First-principles data

According to r2SCAN+rVV10, Pd2SbTe2 (space group P63/mmc) has a net spin moment of 0.00 Bohr magnetons per atom.
At the r2SCAN level, a (211)-oriented surface of Nb4Sc4Ba7CsO24 (space group P-43m) shows a γ_surf of 1.27 J/m^2.
At the r2SCAN+rVV10 level, PbSr3Se4 (space group P4/nmm) shows a net spin moment of 0.00 Bohr magnetons per atom.
At the r2SCAN+rVV10 level, Cs2HfI6 (space group Fm-3m) shows a cell volume per atom of 43.1 A^3/atom. Experimentally, Cs2HfI6 (Fm-3m) has a volume of 43.46 Å³/atom (diffraction).
At the r2SCAN level, AlGaBeO4 (space group Pnma) shows a ρ of 4.70 g/cc, an E_compound − E_competing phases of -11 meV atom⁻¹ and a cohesion energy of 5.88 eV atom⁻¹.
According to r2SCAN+rVV10, Ag3S (space group P-31m) has a cell volume per atom of 19.1 A^3/atom.
At the r2SCAN+rVV10 level, ZnBaSe2 (space group Pnma) shows a net spin moment of 0.00 Bohr magnetons per atom.
According to r2SCAN, Rb17Na6InAl8F48 (space group Immm) has a G of 24 GPa and a Young's modulus of 62 GPa.
At the r2SCAN level, Hf2Al2C3Bi (space group R-3m) shows a formation enthalpy of -0.56 eV atom⁻¹.
At the HSE06 with spin-orbit coupling level, GaSi2As (space group R3m) shows a minimum direct gap minus fundamental gap from HSE06 with spin-orbit coupling of 0.37 eV and a spin–orbit lowering of the HSE06 gap E_g of 0.08 eV.
According to the study of a defect (r2SCAN+rVV10, against HSE06's band edges), an interstitial H atom in Ag2SiSe3 (space group Cmc21) has a defect formation energy E_f (E_F at midgap, most favorable chemical potentials) of 1.24 eV.
At the r2SCAN level, Al4Cs2SiP6 (space group P-4m2) shows a net spin moment of 0.00 Bohr magnetons per atom.